First-principles data

Mo6HgSe2S6 [R-3]
functional: a Pourbaix diagram (r2SCAN, with tabulated energies of ions and oxides)
fraction of atoms, not counting oxygen and hydrogen, that pass into solution or the gas phase at pH 0 and a potential of 0 V: 17 %
volume of O-bearing solid corrosion products normalized to the volume of material consumed (pH 0, 0 V): 0.0
Pourbaix decomposition energy at pH 0 and 0 V: 0.28 eV atom⁻¹

NiSeS [P213]
functional: a Pourbaix diagram (r2SCAN, with tabulated energies of ions and oxides)
fraction of atoms, not counting oxygen and hydrogen, that pass into solution or the gas phase at pH 0 and a potential of 0 V: 100 %
volume of O-bearing solid corrosion products normalized to the volume of material consumed (pH 0, 0 V): 0.0
Pourbaix decomposition energy at pH 0 and 0 V: 0.31 eV atom⁻¹